Calculations on a neutral Ga vacancy (next to 1 In, 1 Se and 2 Te) in a sheet of In2Ga2Se3Te (32-atom cell) with GGA-PBEsol yield a calculated widest band gap in the vicinity of the Fermi level of 1.202 eV and a calculated electronic gap between occupied and empty levels of 0.000 eV.
With DFT-LDA, we obtain for a neutral vacant Br site (site 2 of 2) in cesium tribromocuprate(II) (CsCuBr3) in I4/mmm (30-atom simulation cell) a calculated widest band gap in the vicinity of the Fermi level of 2.170 eV and a calculated electronic gap between occupied and empty levels of 0.000 eV. In the lab, undoped CsCuBr3 (orthorhombic, face-sharing octahedral dimers, C2221) shows a band gap of 1.8 eV (powder, 300 K, diffuse reflectance UV-Vis).